Benchmark for C5H6Br2N2 (Cmce)

Volume
- calculated, r2SCAN+rVV10: 12.46 Å³/atom
- measured: 13.01 Å³/atom (293 K, diffraction)